First-principles data

## orthorhombic Au3Ag3Sn2 (Pmm2, no. 25), uniaxial [010] strain of -0.8%
PBEsol results
calculated electronic band gap: 0.00 eV

## CuPt-ordered InAlP2
HSE06@PBE results
calculated electronic band gap: 2.09 eV
experiment: In0.5Al0.5P (zincblende random alloy, F-43m): smallest direct gap 2.6 eV (film, low-temperature optical absorption)

## Sr2PtTeO6 (I4/m), on the lattice of Sr2NiTeO6
PBEsol results
average nearest-neighbor distance: 2.098 Å
average distance from the Pt site to its 6 nearest neighbors: 1.997 Å

## Ca2TiVO6 (P4/mmm)
PBEsol results
net spin moment: 0.05 Bohr magnetons per atom

## monoclinic GaAlO3 (Cm, no. 8), uniaxial [100] strain of +3%
PBE results
calculated smallest valence-to-conduction band gap at the same k-point: 2.976 eV
experiment: GaAlO3 (alloy, R-3c): band gap 6.45 eV (film, XPS energy-loss onset)

## tetragonal HfZr2TiO8 (I-42m, no. 121), ε_biax = -3% in the (110) plane
r²SCAN results
mean atomic volume: 10.7 Å³ per atom

## PbSnGeTe4, free-standing 2D crystal, ε_biax = +1.6% in plane
PBE results
DOS near EF (about ±0.2 eV): 0.515 states/eV per atom

## orthorhombic Sc2NbVAl4Sb4 (C222, no. 21), ε_biax = +1.6% in the (010) plane
MACE-MPA-0 (machine-learned potential) results
mean atomic volume: 20.2 Å³ per atom

## rhombohedral SbBiSe2Te (R3m, no. 160)
r2SCAN+D3(BJ) results
ΔHf: -0.29 eV atom⁻¹

## Cu3HgC (Pm-3m)
MACE-MPA-0 (machine-learned potential) results
lowest ω_opt(Γ) (< 0 if imaginary): 81.05 cm-1

## VPO5 (P4/nmm)
PBE results
remark: doubtful: it includes the strain energy of another functional's geometry
ΔHf: -2.14 eV atom⁻¹
experiment: VPO5 (phase not stated): formation enthalpy -1658.5 kJ/mol (298 K)

## sphalerite (ZnS)
r²SCAN results
remark: doubtful: it includes the strain energy of another functional's geometry
energy relative to the P63mc phase: -1.35 meV per atom

## orthorhombic Li3Ag3Sn2 (Pmm2, no. 25)
r²SCAN results
DOS near EF (about ±0.2 eV): 0.251 states/eV per atom

## monoclinic Cu2GaAlO4 (P2/m, no. 10), lattice parameters set to Cu2InAlO4 values
PBEsol results
remark: without LO-TO splitting
ω_max(Γ): 656 cm-1

## chalcopyrite AgGaS2, initial symmetry: Cc (No. 9)
PBEsol results
density: 4.795 g/cm3
average nearest-neighbor distance: 2.341 Å
cell length a: 5.650 Å
unit cell dimension c: 10.49 Å
d_min(Ag–any atom): 2.500 Å
experiment: density 4.702 g/cm³ (298 K), a = 5.755 Å

## rocksalt LiH
r²SCAN results
ΔHf: -0.49 eV atom⁻¹
experiment: formation enthalpy -90.5 kJ/mol (298.15 K)

## trigonal In2Al5BN8 (P3m1, no. 156)
PBE results
cell length a: 3.178 Å
unit cell dimension c: 20.75 Å
density: 4.458 g/cm3
average nearest-neighbor distance: 1.863 Å
minimum first-shell distance around N: 1.494 Å
longest N–X distance (X = first-shell neighbor): 2.080 Å

## Co2Ni2SiGe3 (Pm)
RPBE results
remark: doubtful: it includes the strain energy of another functional's geometry
ΔHf: -0.26 eV atom⁻¹

## tetragonal Ba2FeNbO6 (P4/mmm, no. 123), +1.6% (110) biaxial strain, out-of-plane dimension fixed
LAK results
net spin moment: 0.49 Bohr magnetons per atom

## tetragonal ScIrSi3 (I4mm, no. 107)
r²SCAN results
remark: doubtful: it includes the strain energy of another functional's geometry
ΔHf: -0.66 eV atom⁻¹

## trigonal B6PSb5 (P3m1, no. 156)
HSE06@PBE results
calculated smallest valence-to-conduction band gap at the same k-point: 1.268 eV

## Hf2TiN3 (P-3m1)
revPBE results
DOS near EF (about ±0.2 eV): 0.348 states/eV per atom

## Cs2BiPO4 (C2)
PBEsol results
ΔHf: -1.42 eV atom⁻¹

## rhombohedral MnB2VO6 (R-3, no. 148)
MACE-MPA-0 (machine-learned potential) results
C44: 39.64 GPa

## Ga4AlAs5 (Cm), +1% uniaxial strain along [010]
PW91 results
hole effective mass (harmonic mean over directions): 0.067 mₑ

## orthorhombic Ba2SrV6O18 (C222, no. 21)
r²SCAN results
net spin moment: 0.00 Bohr magnetons per atom

## MoNbN2 (P-6m2), -0.8% uniaxial strain along [0001]
PBE results
DOS near EF (about ±0.2 eV): 0.456 states/eV per atom
mean Fermi speed: 3.948 10⁵ m/s
ΔE vs. the undeformed cell: 1.133 meV per atom
tension-positive uniaxial stress: -4.220 GPa

## MgO, ε_biax = -2.4% in the (111) plane
PBE results
cell length a: 4.191 Å
density: 3.640 g/cm3
average nearest-neighbor distance: 2.095 Å
minimum first-shell distance around Mg: 2.095 Å
longest Mg–X distance (X = first-shell neighbor): 2.095 Å
ε⊥ (normal to the (111) plane): 0.796 %
experiment: unstrained MgO (fcc, Fm-3m): a = 4.212 Å (298 K); unstrained MgO (periclase, cubic, Fm-3m): density 3.6 g/cm³

## monoclinic KNaCr2Se4 (C2/m, no. 12), alternating spin-up and spin-down (010) planes
PBEsol results
highest spin magnetic moment among all atomic sites: 2.693 μB
total energy with respect to the ferromagnetically initialized calculation: 50.85 meV per Cr atom

## In4Se3S (P3m1)
PBEsol+D3(BJ) results
calculated electronic band gap: 0.30 eV

## cinnabar-type CdTe
PBE results
C44: 16.54 GPa
Voigt-Reuss-Hill Poisson ratio ν_VRH: 0.324
vL (polycrystal): 3.089 km/s
transverse sound velocity vt of the polycrystalline aggregate: 1.578 km/s
Debye temperature from elastic constants: 165.3 K
experiment: CdTe (cubic, F-43m): Debye temperature 162 K (300 K); CdTe (zincblende, F-43m): Poisson's ratio 0.41, longitudinal speed of sound 3.4 km/s (300 K), transverse speed of sound 1.7 km/s (300 K)

## PbI2, free-standing 2D crystal
vdW-DF-cx results
ΔHf: -0.98 eV atom⁻¹